Simulation summary

wurtzite MgO in P63mc, no. 186 (-2.4% uniaxial strain parallel to [1-100]) was studied in rigid-ion Morse (force field) (remark: without LO-TO splitting), where its top zone-centre optical mode equals 616 cm⁻¹. Experimentally, unstrained MgO (rocksalt, Fm-3m) has a highest zone-centre phonon of 401 cm⁻¹ (powder, IR absorption).